CdSeTeZn in P$\bar{4}$m2, 4/4 superlattice by PET-OMat-S (machine-learned potential) -> volume 30 Å³/atom
Cd$_{4}$SSe$_{2}$Te in P3m1, 1/1 superlattice by DFT-PBEsol -> volume 29 Å³/atom
AlAsGaN in P3m1 by WC -> volume 17 Å³/atom
CoFeNi$_{2}$Pd$_{2}$Pt$_{2}$ in Pmmm, 2/2 superlattice by MACE-MPA-0 (machine-learned potential) -> volume 14 Å³/atom
GaIn$_{2}$N$_{4}$Sc in P3m1, 1/1 superlattice by DFT-PBEsol -> volume 14 Å³/atom
BiLi$_{2}$NbO$_{6}$ in R$\bar{3}$, 1/1 superlattice by DFT-PBE -> volume 12 Å³/atom
CdS$_{2}$Zn in Pmmm, 3/3 superlattice by DFT-PBE -> volume 19 Å³/atom
zinc-blende AsGa by PET-OMAD-S (machine-learned potential) -> volume 23 Å³/atom; vs lab value: volume 22.59 Å³/atom (diffraction)